According to HSE06 hybrid DFT, a (100) slab of tetragonal HfTaSi [P4/nmm] (slab thickness = 7.6 Å) has a calculated band gap of 0.00 eV.
At the rev-vdW-DF2 level, a two-dimensional (2D) nanosheet of orthorhombic As₅P [Aem2] (2L) (remark: doubtful: the gap is so narrow that the bands may be crossed or inverted) shows a calculated band gap of 0.14 eV.
At the DFT (PBEsol) level, orthorhombic CoPd₂Pt₂Ni₄ [Imm2] shows a calculated band gap of 0.00 eV.
At the HSE06 hybrid DFT level, a (110) slab of cadmium silicon phosphide chalcopyrite (slab thickness = 18.0 Å) shows a calculated band gap of 1.81 eV. Experimentally, bulk CdSiP2 (chalcopyrite, I-42d) has a band gap of 2.15 eV.